1. ISbSe (Pnma, #62): r2SCAN+D4 E_form -0.36 eV/atom [experiment: formation enthalpy = -22.3 kcal/mol (vapour pressure measurement)]
2. TlCl (Fm-3m): r2SCAN static εr 18.6 [experiment: TlCl (Pm-3m): static permittivity = 32.7 (293 K)]
3. Ag2CaNaTe4 (I4mm, #107): r2SCAN+rVV10 E_form -0.71 eV/atom
4. CdCl12Cs4Ge3 (R3m, #160): r2SCAN+rVV10 E_form -1.66 eV/atom
5. AsBrCuSc (P-3m1, #164): r2SCAN calculated electronic band gap 0.90 eV
6. F3MgNa (R3c, #161): HSE06 calculated minimum direct band gap 9.16 eV
7. AsCa3Sb (R-3, #148): r2SCAN+rVV10 with independent particles and r2SCAN+rVV10's gap IPA optical dielectric constant 7.71, spread in the absorption edge across light polarizations 0.28 eV
8. AlRhV2O8 (Cm): r2SCAN (remark: without LO-TO splitting) maximum zone-center phonon frequency (no LO-TO splitting) 974 cm⁻¹
9. ordered In0.5Ga0.5Te (R3m, #160): HSE06+D3 calculated minimum direct band gap 0.87 eV, D_calc 5.86 g/cc, decomposition energy ΔEd (compound minus competing phases) 24 meV/atom
10. S3Cl2 (C2/c): r2SCAN+rVV10 volume per atom 26.1 Å³ per atom
11. CdAsS3 (C2/m): r2SCAN+rVV10 volume per atom 23.0 Å³ per atom
12. B3Mo2NiTi (Cmcm, #63): r2SCAN+rVV10 E_form -0.68 eV/atom